Within PBE, the (011) surface of LaThNi<sub>2</sub>Cu<sub>2</sub> intermetallic (Imm2) is found to have a N adsorption energy (PBE) of -1.16 eV.
Within r2SCAN+rVV10, averaged at 300 K, lead cadmium fluoride (PbCd<sub>2</sub>F<sub>6</sub>) (P-31m) is found to have an avg. m<sub>h</sub>* of 1.36 mₑ.
Within r2SCAN+rVV10, the (102) surface of ThPd intermetallic (Pnma) is found to have an E<sub>vac</sub> − E<sub>F</sub> of 3.39 eV.
Within PBE, Ni6Co3S8 (R-3m) is found to have a net spin moment of 0.07 μ_B/atom.
Within r2SCAN+rVV10, Ba4Ag3F11 (R3m) is found to have a ΔE<sub>f</sub> of -3.13 eV per atom.
La<sub>2</sub>LiCCl<sub>2</sub>(0001) (P-3m1) was studied in r2SCAN, where its E<sub>vac</sub> − E<sub>F</sub> equals 1.67 eV.
tantalum rhodium telluride (TaRhTe<sub>2</sub>) (P3m1) was studied in r2SCAN, where its formation energy of the most stable exchange antisite pair equals 4.62 eV.
Within r2SCAN, yttrium rhodium germanide (YRhGe) (Pnma) is found to have a volumetric mass density of 7.83 g/cm³, a crystal binding energy relative to isolated atoms of 5.53 eV per atom and a density of states at the Fermi level of 0.397 per eV per atom.
TlCuWSe4 (I-4) was studied in r2SCAN+rVV10, where its cell volume per atom equals 26.4 A^3/atom.
Within r2SCAN, PdPtCu intermetallic (P3m1) is found to have a shear elastic modulus of 68 GPa and a modulus of elasticity of 185 GPa.
B2 PdCu (Pm-3m) was studied in r2SCAN, where its cell volume per atom equals 13.2 A^3/atom. Experiment gives it a volume of 13.34 Å³/atom (diffraction).
(AlAs)_(1−x)(InAs)_x with x = 20% (Cd doping 10^19 cm⁻³, Te co-doping 10^18.7 cm⁻³, growth temp. 900 °C, anion share 0.85) was studied in r2SCAN, where its common logarithm of the number of holes per cubic centimeter equals 17.86, its log10 of the solubility limit in cm⁻³ equals 19.85 and its chemical-potential supersaturation equals -0.0866 eV.
Tl3VS4 (I-43m) was studied in r2SCAN+rVV10, where its ΔE<sub>f</sub> equals -0.72 eV per atom.
Within r2SCAN+rVV10, AlOBr (Pmmn) is found to have a ΔE<sub>f</sub> of -2.38 eV per atom.
Within r2SCAN, Ge with 1% Si, doped with 10^20.48 cm⁻³ Ga, grown at 750 °C is found to have a common logarithm of the number of holes per cubic centimeter of 20.48 and an acceptor binding energy of 0.00878 eV.
Within r2SCAN, sodium bismuth fluoride (Na<sub>2</sub>BiF<sub>5</sub>) (Cm) is found to have a calculated E<sub>g</sub> of 4.67 eV.